| crystal | space group | case | functional | remark | volume [Å³/atom] | expt. |
|---|---|---|---|---|---|---|
| CH₃N₃O₂Se | P1̄, No. 2 | +1.6% (010) biaxial strain | rVV10 | - | 12.0 | - |
| C₃H₅N₃O₄ | Cc, No. 9 | 1.5 GPa | rVV10 | - | 8.7 | C3H5N3O4 (Cc) at ambient pressure: volume = 9.47 Å³/atom (173 K, diffraction) |
| YIr₂Zn₃ | P6/mmm, No. 191 | - | HSE12s+SOC | - | 16.9 | - |
| AlGaV₂O₈ | P1̄, No. 2 | - | DFT (r2SCAN) | - | 9.5 | - |
| Sc₂Fe₂CoAl | C2/m, No. 12 | -2% (100) biaxial strain | SevenNet-l3i5 (machine-learned potential) | - | 14.4 | - |
| Zr₅Al₃ | I4/mcm, No. 140 | under uniaxial strain of -1.5% in the [001] direction | DFT (r2SCAN) | - | 20.4 | - |
| V₂Ti₃Si₄ | P2₁/c, No. 14 | - | PET-OMat-S (machine-learned potential) | - | 14.5 | - |
| Pb2HgSe2Te | Cm | - | LDA+U | - | 28.5 | - |
| AgCuBr₆ | P312, No. 149 | - | PET-MAD-S 1.6 (machine-learned potential) | - | 26.1 | - |
| TiIr | P4/mmm | +0.8% uniaxial strain along [110] | SevenNet-0 (machine-learned potential) | - | 15.2 | unstrained TiIr (P4/mmm): volume = 15.21 Å³/atom (diffraction) |
| Ag5Se2Cl | C2/m | - | DFT (PBEsol) | doubtful: it relaxed to a cell whose proportions differ from the given one's by over 8% | 20.1 | - |
| Y₂AgZn₄Ga₃ | P4̄m2, No. 115 | - | DFT (r2SCAN) | - | 18.2 | - |